NbSeS (space group P-3m1)
functional: PBE
volume: 23 Å^3/atom

HfSnO4 (space group Pmmm)
functional: r2SCAN+rVV10
volume: 12 Å^3/atom

lithium hexafluorotitanate (space group P-31m)
functional: r2SCAN+rVV10
volume: 10 Å^3/atom
measured: Li2TiF6 (P42/mnm): volume 10.64 Å³/atom (diffraction)

ThZrCu4Sn2 (space group P-6m2)
functional: PBE
volume: 19 Å^3/atom

Pb7HgI16 (space group C2/m)
functional: rev-vdW-DF2
volume: 42 Å^3/atom

PdPb2 (space group Fm-3m)
functional: r2SCAN+rVV10
volume: 25 Å^3/atom
measured: PdPb2 (I4/mcm): volume 22.95 Å³/atom (diffraction)

Ca2CdF6 (space group Immm)
functional: r2SCAN
volume: 13 Å^3/atom

Li4AsCl (space group I41/amd)
functional: r2SCAN
volume: 18 Å^3/atom